## MgPd₂Sb [Immm]
r²SCAN results
a: 4.589 Å
b-axis length: 4.602 Å
lattice parameter c: 6.473 Å
calculated density: 8.719 g cm⁻³
mean nearest-neighbour distance: 2.807 Å
Pd–neighbour distance averaged over the 8 closest atoms: 2.810 Å

## SrMg₂As₂ [P3̄m1]
PBEsol results
a: 4.399 Å
lattice parameter c: 7.342 Å
calculated density: 3.860 g cm⁻³
mean nearest-neighbour distance: 2.770 Å
min. As–1NN distance: 2.669 Å
longest As–X distance (X = first-shell neighbor): 2.717 Å

## AlGaS2Se [Cm]
HSE06 results
a: 3.703 Å
b-axis length: 5.439 Å
lattice parameter c: 6.620 Å
calculated density: 3.437 g cm⁻³
mean nearest-neighbour distance: 2.307 Å
Al–neighbour distance averaged over the 4 closest atoms: 2.304 Å

## beta-ZrSi
r²SCAN results
a: 3.773 Å
b-axis length: 9.945 Å
lattice parameter c: 3.756 Å
calculated density: 5.623 g cm⁻³
mean nearest-neighbour distance: 2.591 Å
expt.: a = 3.764, b = 9.917, c = 3.748 Å (diffraction, on the paper's own axes); ZrSi (B27 orthorhombic, Pnma): density = 5.56 g/cm³

## ZrGeO4 [I41/a]
PBEsol results
a: 4.869 Å
lattice parameter c: 10.54 Å
calculated density: 6.061 g cm⁻³
mean nearest-neighbour distance: 1.840 Å
min. Zr–1NN distance: 2.137 Å
longest Zr–X distance (X = first-shell neighbor): 2.259 Å
expt.: a = 4.87, c = 10.57 Å (scheelite type)

## As₄Se₃Te₃ [Cm], -1% biaxial strain in the (100) plane
r2SCAN+D3(BJ) results
a: 19.83 Å
b-axis length: 3.865 Å
lattice parameter c: 6.704 Å
calculated density: 5.984 g cm⁻³
mean nearest-neighbour distance: 2.684 Å
min. Se–1NN distance: 2.513 Å

## AgTlI₂ [I4/mcm], at 4 GPa
HSE06 results
a: 8.033 Å
lattice parameter c: 7.479 Å
calculated density: 7.792 g cm⁻³
mean nearest-neighbour distance: 2.993 Å
min. Tl–1NN distance: 3.474 Å
longest Tl–X distance (X = first-shell neighbor): 4.016 Å
expt.: AgTlI2 (tetragonal, I4/mcm) at ambient pressure: a = 8.34, c = 7.66 Å (powder)

## InGa₂BSb₃P [Cm], +1% biaxial strain in the (010) plane
r²SCAN results
a: 14.02 Å
b-axis length: 4.079 Å
lattice parameter c: 7.266 Å
calculated density: 5.359 g cm⁻³
mean nearest-neighbour distance: 2.377 Å
min. In–1NN distance: 2.553 Å

## B20 NiSi [P213]
r²SCAN results
a: 4.465 Å
calculated density: 6.476 g cm⁻³
mean nearest-neighbour distance: 2.334 Å
min. Si–1NN distance: 2.334 Å
longest Si–X distance (X = first-shell neighbor): 2.419 Å
expt.: NiSi (orthorhombic, Pnma): density = 5.97 g/cm³ (calculated from X-ray lattice constants)

## B2 PdCu
r²SCAN results
a: 2.980 Å
calculated density: 10.67 g cm⁻³
mean nearest-neighbour distance: 2.580 Å
expt.: a = 2.995 Å (CsCl type (B2))

## BaCuSn₃ [I4mm]
r²SCAN results
a: 4.946 Å
lattice parameter c: 11.01 Å
calculated density: 6.870 g cm⁻³
mean nearest-neighbour distance: 2.862 Å
average distance from Sn to the nearest atom: 2.681 Å

## ZrScRh₁₀ [C2/m], -2.25% uniaxial strain along [100]
r²SCAN results
a: 7.548 Å
b-axis length: 7.777 Å
lattice parameter c: 6.233 Å
calculated density: 11.10 g cm⁻³
mean nearest-neighbour distance: 2.676 Å
min. Zr–1NN distance: 2.709 Å

## NaAcSbH [P6̄m2], +1% uniaxial strain along [0001]
HSE06 results
a: 4.838 Å
lattice parameter c: 4.674 Å
calculated density: 6.534 g cm⁻³
mean nearest-neighbour distance: 2.565 Å
min. Sb–1NN distance: 2.793 Å
longest Sb–X distance (X = first-shell neighbor): 2.793 Å

## In₃Ga₃Al₂Sb₈ [R3m]
r²SCAN results
a: 4.457 Å
lattice parameter c: 87.44 Å
calculated density: 5.237 g cm⁻³
mean nearest-neighbour distance: 2.698 Å

## Sc₃RhNi₂ [P4/mmm]
r²SCAN results
a: 3.175 Å
lattice parameter c: 9.471 Å
calculated density: 6.178 g cm⁻³
mean nearest-neighbour distance: 2.737 Å

## SrMg2O3 [Immm]
r²SCAN results
a: 3.359 Å
b-axis length: 4.133 Å
lattice parameter c: 10.54 Å
calculated density: 4.182 g cm⁻³
mean nearest-neighbour distance: 2.120 Å